DFT results

- Ni5SnSb in P4/mmm: SevenNet-0 (machine-learned potential) VRH shear modulus G 38.79 GPa, VRH-averaged elastic modulus E 107.8 GPa, elastic stiffness c11 190.2 GPa, elastic stiffness c12 151.2 GPa, elastic stiffness c13 146.7 GPa, elastic stiffness c33 200.3 GPa
- Sr2CaPBi in P4/mmm: SOGGA VRH shear modulus G 25.14 GPa, VRH-averaged elastic modulus E 61.03 GPa, elastic stiffness c11 92.86 GPa, elastic stiffness c12 4.63 GPa, elastic stiffness c13 7.12 GPa, elastic stiffness c33 96.19 GPa
- Zn3TlFeO6 in R3m: PET-OMat-S (machine-learned potential) VRH shear modulus G 42.79 GPa, VRH-averaged elastic modulus E 115.8 GPa, elastic stiffness c11 192.3 GPa, elastic stiffness c12 112.8 GPa, elastic stiffness c13 91.61 GPa, elastic stiffness c33 203.9 GPa
- Mn4CuAl5 in P4/mmm: PET-OMat-S (machine-learned potential) VRH shear modulus G 77.97 GPa, VRH-averaged elastic modulus E 196.6 GPa, elastic stiffness c11 275.5 GPa, elastic stiffness c12 53.89 GPa, elastic stiffness c13 106.6 GPa, elastic stiffness c33 163.2 GPa
- TaRu4Al3 in P4/mmm: PET-OMAD-S (machine-learned potential) VRH shear modulus G 107.8 GPa, VRH-averaged elastic modulus E 277.4 GPa, elastic stiffness c11 367.6 GPa, elastic stiffness c12 129.8 GPa, elastic stiffness c13 150.4 GPa, elastic stiffness c33 354.1 GPa
- Ag7Cu in I4/mmm: SevenNet-l3i5 (machine-learned potential) VRH shear modulus G 23.62 GPa, VRH-averaged elastic modulus E 65.60 GPa, elastic stiffness c11 117.3 GPa, elastic stiffness c12 89.48 GPa, elastic stiffness c13 88.73 GPa, elastic stiffness c33 117.8 GPa
- monoclinic RbCN, at 0.5 GPa: PBEsol VRH shear modulus G 4.51 GPa, VRH-averaged elastic modulus E 12.40 GPa, Poisson's ratio (Voigt–Reuss–Hill average) 0.374, longitudinal acoustic velocity (polycrystalline average) 3.012 km s⁻¹, transverse wave speed c_T in a polycrystalline solid 1.350 km s⁻¹
- NbRuIr2 in P4/mmm: r2SCAN (remark: doubtful: differences from other cells or methods may come from unequal k-meshes, smearings or other settings) VRH shear modulus G 188.9 GPa, VRH-averaged elastic modulus E 474.6 GPa, elastic stiffness c11 487.0 GPa, elastic stiffness c12 244.6 GPa, elastic stiffness c13 238.2 GPa, elastic stiffness c33 503.5 GPa
- Pb2Sn2HgTe5 in P1: PET-OMAD-S (machine-learned potential) VRH shear modulus G 15.60 GPa, VRH-averaged elastic modulus E 41.53 GPa, Poisson's ratio (Voigt–Reuss–Hill average) 0.331, longitudinal acoustic velocity (polycrystalline average) 2.787 km s⁻¹, transverse wave speed c_T in a polycrystalline solid 1.401 km s⁻¹, Debye temperature derived from elastic moduli 148.7 K
- VB3 in R-3m: PET-MAD-S 1.6 (machine-learned potential) VRH shear modulus G 196.7 GPa, VRH-averaged elastic modulus E 466.2 GPa, elastic stiffness c11 528.3 GPa, elastic stiffness c12 97.95 GPa, elastic stiffness c13 86.79 GPa, elastic stiffness c33 626.5 GPa
- MnCu2B4 in Immm: MACE-MPA-0 (machine-learned potential) (remark: doubtful: it relaxed to a cell whose proportions differ from the given one's by over 8%) VRH shear modulus G 60.97 GPa, VRH-averaged elastic modulus E 157.7 GPa, Poisson's ratio (Voigt–Reuss–Hill average) 0.293, longitudinal acoustic velocity (polycrystalline average) 5.681 km s⁻¹, transverse wave speed c_T in a polycrystalline solid 3.072 km s⁻¹, Debye temperature derived from elastic moduli 504.7 K
- MoCrIr6 in P4/mmm: MACE-MPA-0 (machine-learned potential) VRH shear modulus G 230.3 GPa, VRH-averaged elastic modulus E 564.8 GPa, elastic stiffness c11 674.3 GPa, elastic stiffness c12 144.3 GPa, elastic stiffness c13 215.3 GPa, elastic stiffness c33 593.4 GPa
- PtPd3Ni2Si3 in Amm2: PET-OMat-S (machine-learned potential) VRH shear modulus G 56.89 GPa, VRH-averaged elastic modulus E 154.4 GPa, Poisson's ratio (Voigt–Reuss–Hill average) 0.357, longitudinal acoustic velocity (polycrystalline average) 5.100 km s⁻¹, transverse wave speed c_T in a polycrystalline solid 2.406 km s⁻¹, Debye temperature derived from elastic moduli 339.1 K
- BaSiF6 in Fm-3m: PBEsol VRH shear modulus G 17.23 GPa, VRH-averaged elastic modulus E 46.25 GPa, elastic stiffness c11 122.0 GPa, elastic stiffness c12 12.21 GPa, elastic stiffness c44 5.80 GPa
- RhPdNi2Si2 in P4mm: PET-OMat-S (machine-learned potential) VRH shear modulus G 80.19 GPa, VRH-averaged elastic modulus E 211.8 GPa, elastic stiffness c11 245.0 GPa, elastic stiffness c12 167.5 GPa, elastic stiffness c13 152.0 GPa, elastic stiffness c33 357.3 GPa
- InAl3As3Sb in Amm2: SevenNet-l3i5 (machine-learned potential) VRH shear modulus G 24.52 GPa, VRH-averaged elastic modulus E 64.45 GPa, Poisson's ratio (Voigt–Reuss–Hill average) 0.314, Vickers hardness H_V from an empirical formula 3.702 GPa, longitudinal acoustic velocity (polycrystalline average) 4.655 km s⁻¹, transverse wave speed c_T in a polycrystalline solid 2.422 km s⁻¹
- MnFe3 in Pmmn: SevenNet-0 (machine-learned potential) VRH shear modulus G 76.72 GPa, VRH-averaged elastic modulus E 192.6 GPa, Poisson's ratio (Voigt–Reuss–Hill average) 0.255, longitudinal acoustic velocity (polycrystalline average) 5.210 km s⁻¹, transverse wave speed c_T in a polycrystalline solid 2.989 km s⁻¹, Debye temperature derived from elastic moduli 447.8 K
- V4Ir4Zn3Cu in I4mm: SevenNet-0 (machine-learned potential) VRH shear modulus G 42.20 GPa, VRH-averaged elastic modulus E 118.1 GPa, elastic stiffness c11 280.6 GPa, elastic stiffness c12 92.92 GPa, elastic stiffness c13 214.5 GPa, elastic stiffness c33 324.2 GPa
- Sb2In2Se3Te3 in R3m: MACE-MPA-0+D3(BJ) (machine-learned potential) VRH shear modulus G 14.23 GPa, VRH-averaged elastic modulus E 37.01 GPa, elastic stiffness c11 62.41 GPa, elastic stiffness c12 31.65 GPa, elastic stiffness c13 19.37 GPa, elastic stiffness c33 33.35 GPa
- Cu2SnS2Te in Imm2: PET-OMAD-S (machine-learned potential) VRH shear modulus G 23.75 GPa, VRH-averaged elastic modulus E 63.52 GPa, Poisson's ratio (Voigt–Reuss–Hill average) 0.337, longitudinal acoustic velocity (polycrystalline average) 4.183 km s⁻¹, transverse wave speed c_T in a polycrystalline solid 2.074 km s⁻¹, Debye temperature derived from elastic moduli 247.6 K
- Fe2Mn in Immm: MACE-MPA-0 (machine-learned potential) (remark: not the ground state) VRH shear modulus G 89.47 GPa, VRH-averaged elastic modulus E 217.6 GPa, Poisson's ratio (Voigt–Reuss–Hill average) 0.216, longitudinal acoustic velocity (polycrystalline average) 5.344 km s⁻¹, transverse wave speed c_T in a polycrystalline solid 3.216 km s⁻¹, Debye temperature derived from elastic moduli 481.1 K
- Ti3Mg5 in Pmmm: PET-OMat-S (machine-learned potential) VRH shear modulus G 20.57 GPa, VRH-averaged elastic modulus E 54.91 GPa, Poisson's ratio (Voigt–Reuss–Hill average) 0.335, longitudinal acoustic velocity (polycrystalline average) 5.492 km s⁻¹, transverse wave speed c_T in a polycrystalline solid 2.736 km s⁻¹, Debye temperature derived from elastic moduli 336.5 K
- NbO-type molybdenum mononitride: SevenNet-0 (machine-learned potential) VRH shear modulus G 84.87 GPa, VRH-averaged elastic modulus E 229.7 GPa, energy relative to the P63/mmc phase 94.68 meV per atom, Poisson's ratio (Voigt–Reuss–Hill average) 0.353, longitudinal acoustic velocity (polycrystalline average) 6.934 km s⁻¹, transverse wave speed c_T in a polycrystalline solid 3.302 km s⁻¹ [observed: MoN (P63mc): shear modulus 190 GPa (ultrasonic sound velocities)]
- LaVS4 in I4_1/a: r2SCAN VRH shear modulus G 17.04 GPa, VRH-averaged elastic modulus E 47.00 GPa, elastic stiffness c11 92.95 GPa, elastic stiffness c12 53.67 GPa, elastic stiffness c13 51.26 GPa